Simulation summary

We ran GGA-PBEsol on rhombohedral LiZn (R-3m) and found that its density of electronic states g(E) within roughly 0.2 eV on either side of the Fermi level is 0.333 states/eV per atom. When rhombohedral CdZn4S4Se (R3m) (uniaxially strained by -2.4% along [11-20]) is calculated with GGA-PBEsol, the mean transverse strain ε_trans is 0.734 %. We ran GGA-PBEsol on GaN (remark: without LO-TO splitting) and found that its maximum zone-center phonon frequency (no LO-TO splitting) is 679 cm^-1. Measurements on it find a highest zone-centre phonon of 692 cm⁻¹ (300 K, inelastic x-ray scattering). When trigonal Mg2SSe (P3m1) is calculated with PET-MAD-S 1.6 (machine-learned potential), the lowest Γ-point phonon frequency excluding acoustic modes (imaginary reported as negative) is 45.94 cm^-1. We ran GGA-PBEsol on Ba2ZrTiO6 (Amm2) (+3% biaxial strain in the (001) plane) and found that its unit-cell edge length a is 8.304 Å, its b is 6.007 Å, its unit-cell edge length c is 5.760 Å, its mass per unit volume is 5.892 g/cm3, its ⟨dNN⟩ is 2.126 Å and its min. Ba–1NN distance is 2.771 Å. We ran r²SCAN on monoclinic AlGaP2S8 (C2) and found that its ΔEf is -0.57 eV/atom. When tetragonal Sr2HfZrO6 (I4/m) is calculated with GGA-PBEsol (remark: doubtful), the directionally averaged hole effective mass (harmonic mean) is 2.518 m0. We ran GGA-PBE on Mg3In2N4 (C2/c) and found that its cell volume per atom is 13.8 A^3/atom. When NbSSe (P-6m2) (P-6m2 order with 5% unlike pairs) is calculated with PBE+D3(BJ), the ΔEf is -1.01 eV/atom. When trigonal VSnS4 (P3m1) is calculated with PBE+D3(BJ), the cell volume per atom is 19.9 A^3/atom. We ran GGA-PBE on orthorhombic Co2MoGe3 (Pmc21) and found that its max. atomic spin moment ms is 0.410 Bohr magnetons. We ran r²SCAN on tetragonal Sr2ZrSnO6 (I4/m) and found that its unit-cell edge length a is 5.742 Å, its unit-cell edge length c is 8.277 Å, its mass per unit volume is 5.855 g/cm3, its ⟨dNN⟩ is 2.174 Å, its min. Zr–1NN distance is 2.081 Å and its longest Zr bond length in the first coordination shell is 2.086 Å. When hexagonal Ba2Hf2Se3Te3 (P-6m2) (under 1 GPa pressure) is calculated with GGA-PBE, the calculated bandgap energy is 0.00 eV. We ran GGA-PBEsol on GaF3 (R-3c) and found that its cell volume per atom is 11.8 A^3/atom. Experiment gives it a volume of 11.77 Å³/atom (293 K, diffraction). When CsCl-type CoSi (Pm-3m) (+3.6% biaxial strain in the (111) plane, other dimensions held) is calculated with LDA, the density of electronic states g(E) within roughly 0.2 eV on either side of the Fermi level is 0.858 states/eV per atom, the Fermi-surface average of vF is 2.520 10⁵ m/s, the spin polarization near EF is -55.63 %, the max. atomic spin moment ms is 0.566 Bohr magnetons, the strain energy per atom is 38.02 meV/atom and the mean in-plane normal stress in the tension-positive convention is 15.10 GPa. When cubic MgYAuPb (F-43m) is calculated with PW91 (remark: doubtful: it includes the strain energy of another functional's geometry), the ΔEf is -0.56 eV/atom.